Calculated properties

W2SSe2Te (space group Cm)
functional: r2SCAN+rVV10
calculated electronic band gap: 0.94 eV

perovskite-type BGdRh₃, -3.6% strain along the [001] axis, no transverse cell relaxation
functional: DFT (PBE)
calculated electronic band gap: 0.00 eV
experiment: unstrained BGdRh3 (Pm-3m): band gap = 0 eV (metallic, no gap)

AlO₆ScY₂ (space group P4/mmm)
functional: mBJ
calculated electronic band gap: 3.36 eV

Cs₂HgSe (space group Fm3̄m)
functional: HSE06@PBE
calculated electronic band gap: 2.43 eV

N₂RuW (space group P4/mmm)
functional: WC
calculated electronic band gap: 0.00 eV

ordered Ge₁.₅Si₁.₅N₄ (space group P6̄), +2% strain along the [0001] axis, no transverse cell relaxation
functional: HSE06@PBE
calculated electronic band gap: 4.11 eV

AlGa₄N₆Sc (space group Cm), -1.2% [001] uniaxial strain
functional: r2SCAN+D3(BJ)-ATM
calculated electronic band gap: 2.94 eV

ordered AlSe₀.₇₅S₀.₂₅ (space group P3m1)
functional: PBE+D3(BJ)
calculated electronic band gap: 1.15 eV

GaMgN₄ScSn (space group Pm), (100) plane strained biaxially by +3.6%
functional: HSE06+D3(BJ)-ATM
calculated electronic band gap: 2.12 eV

B8N6PAs (space group Pmm2)
functional: PBE0
remark: doubtful: the step to a band edge, which was taken from another method's bands, may not hold here
calculated electronic band gap: 1.63 eV

CaCdMg₂Se₄ (space group Cm), (001) plane strained biaxially by +2%
functional: DFT (PBEsol)
calculated electronic band gap: 1.79 eV

C (space group Fd3̄m)
functional: DFT (PBE)
calculated electronic band gap: 4.15 eV
experiment: band gap = 5.47 eV (diamond II)

Cl₄Hf (space group C2/c)
functional: optB88-vdW
calculated electronic band gap: 3.72 eV

FeSi-type RuSi (space group P213)
functional: GW (G0W0@PBE)
remark: doubtful: the step to a band edge, which was taken from another method's bands, may not hold here
calculated electronic band gap: 0.38 eV
experiment: band gap = 0.26 eV (electrical transport)

C₆Si₅Sn (space group P3m1), -1.5% [0001] uniaxial strain
functional: GFN1-xTB (tight binding)
calculated electronic band gap: 2.05 eV

AlAs₂Ga₂P (space group C2), (001) plane strained biaxially by +2.25%
functional: HSE06@PBE
calculated electronic band gap: 1.76 eV

La₄MgOS₆ (space group P6₃mc), +3% strain along the [0001] axis, no transverse cell relaxation
functional: PBE0
calculated electronic band gap: 4.55 eV

Ge₂S₃Se₃Sn₂ (space group C2/m)
functional: DFT-LDA
calculated electronic band gap: 0.00 eV

MoS₇SeW₃ (space group P3m1), (0001) plane strained biaxially by +1%
functional: HSE06@PBE
calculated electronic band gap: 0.90 eV

ordered Ta₀.₄Nb₀.₆P (space group P6̄m2)
functional: hybrid DFT (HSE06)
calculated electronic band gap: 0.00 eV

Al₄S₂SeTe (space group P3m1), +3% [112̄0] uniaxial strain
functional: hybrid DFT (HSE06)
calculated electronic band gap: 0.91 eV

CdMg₂S₆Zn₃ (space group P3m1)
functional: mBJ
calculated electronic band gap: 3.34 eV

Mo₃STe₇W (space group Pm)
functional: DFT-LDA
calculated electronic band gap: 0.00 eV

Al₂O₅Zn₂ (space group P6₃/mmc)
functional: revPBE
calculated electronic band gap: 2.18 eV

BiSbSeTe₂ (space group R3m), (0001) plane strained biaxially by +0.75%
functional: hybrid DFT (HSE06)
remark: doubtful: the step to a band edge, which was taken from another method's bands, may not hold here
calculated electronic band gap: 0.16 eV

SiO2 (space group P6422)
functional: HSE06@PBE
calculated electronic band gap: 7.38 eV
experiment: SiO2 (phase not stated): band gap = 8.8 eV (approximate value)

Al3GaSb4 (space group P-43m), at 3 GPa
functional: B3LYP
calculated electronic band gap: 1.67 eV

GeMg₂O₆Si (space group R3)
functional: GW (G0W0@PBEsol)
calculated electronic band gap: 6.87 eV

hexagonal K₃Sb
functional: GW (G0W0@PBE)
calculated electronic band gap: 0.78 eV
experiment: band gap = 1.1 eV (hexagonal, n-type photocathode)

3R-InSe
functional: HSE06@PBE
calculated electronic band gap: 0.85 eV
experiment: band gap = 1.32 eV (rhombohedral, indirect)

O₃PbSe, sheet, in-plane strain: +3%, biaxial
functional: r2SCAN+SOC
calculated electronic band gap: 3.80 eV

Mg₂O₃Zn (space group I4/mmm), +1.5% biaxial strain in (001), no Poisson relaxation
functional: hybrid DFT (HSE06)
calculated electronic band gap: 4.12 eV